Calculated properties

With r2SCAN, we obtain for CaInSn (space group P6_3/mmc, #194) (under 0.5 GPa) a volume of 26.6 Å³/atom.

With PET-OMat-S (machine-learned potential), we obtain for Tl2GeBr3Cl2I (space group Cm, #8) a volume of 33.6 Å³/atom.

With PBEsol, we obtain for BaCaGeS4 (space group P2_1/m, #11) a volume of 24.8 Å³/atom.

With PBEsol, we obtain for Ga3Al2N4P (space group R3m, #160) (-1.2% [0001] uniaxial strain) a volume of 12.4 Å³/atom.

Calculations on Ba3In2Bi4 (space group C2/m) (+1.5% uniaxial strain along [001]) with r2SCAN yield a volume of 39.4 Å³/atom.

With r2SCAN, we obtain for CaLaZn (space group I4mm) (+0.8% uniaxial strain along [100]) a volume of 30.8 Å³/atom.

Calculations on FePdCu2 (space group I-4m2, #119) with MACE-MPA-0 (machine-learned potential) yield a volume of 13.0 Å³/atom.

With r2SCAN, we obtain for MgSn4Se5 (space group I4/m, #87) a volume of 26.5 Å³/atom.

Calculations on IrTeBr (space group C2/m, #12) with rev-vdW-DF2 yield a volume of 25.2 Å³/atom.

With MACE-MPA-0 (machine-learned potential), we obtain for MoSi4C5 (space group R3m, #160) a volume of 10.9 Å³/atom.

Calculations on CoVO4 (space group Cmmm, #65) (-2% (100) biaxial strain) with PBEsol yield a volume of 8.7 Å³/atom.

Calculations on Mn2Rh3Ge (space group P63/mmc) with HSE12s (remark: not the ground state) yield a volume of 15.3 Å³/atom.

With TM, we obtain for RhCo2Ni2Al5 (space group P4/mmm, #123) (remark: doubtful: the cell isn't fully relaxed) a volume of 11.8 Å³/atom.

With EAM (force field), we obtain for Ti2MoCu (space group Fm-3m, #225) a volume of 15.9 Å³/atom.

Calculations on MgHg5Te6 (space group P3m1, #156) with SevenNet-l3i5 (machine-learned potential) yield a volume of 36.7 Å³/atom.

Calculations on WPt4Ag3 (space group I4/mmm, #139) with PBEsol yield a volume of 15.6 Å³/atom.

With EAM (force field), we obtain for Co2Pt4AuPd (space group P4mm, #99) a volume of 14.1 Å³/atom.

Calculations on WCl6 (tungsten(VI) chloride) (space group R-3, #148) with PET-OMat-S+D3(BJ) (machine-learned potential) yield a volume of 25.9 Å³/atom. In the lab, WCl6 (R-3) shows a volume of 25.50 Å³/atom (diffraction).

With PBEsol, we obtain for CrV2WN4 (space group P-6m2, #187) (+3% [0001] uniaxial strain) a volume of 8.9 Å³/atom.

Calculations on Hf3Pd2In3 (space group P-62m) with PBEsol yield a volume of 19.6 Å³/atom.

Calculations on NiSn8 (space group P-62m, #189) with r2SCAN+rVV10 yield a volume of 25.0 Å³/atom.

Calculations on TiNb3Ga4 (space group Pmm2, #25) with PET-MAD-S 1.6 (machine-learned potential) yield a volume of 16.4 Å³/atom.

Calculations on Hf3VCo2Ge3 (space group Amm2, #38) with PBEsol yield a volume of 15.2 Å³/atom.

Calculations on MgLi2SiSe4 (space group I-42m, #121) with LDA yield a volume of 22.6 Å³/atom.

Calculations on CH4N2Se (space group Pmc2_1, #26) (under 2 GPa) with rVV10 yield a volume of 10.4 Å³/atom.

Calculations on Fe7Pt (space group Cmmm, #65) (-2% (010) biaxial strain) with MEAM (force field) (remark: doubtful: it relaxed to a cell whose proportions differ from the given one's by over 8%) yield a volume of 12.0 Å³/atom.

With PBEsol, we obtain for NbSi (space group P6_3/mmc, #194) a volume of 15.7 Å³/atom.

With MACE-MPA-0+D3(BJ) (machine-learned potential), we obtain for NiAs-type MgTe (space group P63/mmc) (-0.5% uniaxial strain along [1-100]) a volume of 25.3 Å³/atom. In experiments on unstrained MgTe (P63mc), the volume is 33.00 Å³/atom (diffraction).

With PBEsol, we obtain for Ca3NdPd4 (space group P4/mmm, #123) a volume of 21.2 Å³/atom.

With PBEsol, we obtain for SnGe2STe2 (space group P-3m1, #164) a volume of 24.9 Å³/atom.

With r2SCAN, we obtain for anatase titania (space group I4_1/amd, #141) (-1% [100] uniaxial strain) a volume of 11.4 Å³/atom. In experiments on unstrained TiO2 (I41/amd), the volume is 11.35 Å³/atom (298 K, diffraction).

With r2SCAN, we obtain for Nb2Ta4Mo3 (space group P-3m1, #164) a volume of 17.1 Å³/atom.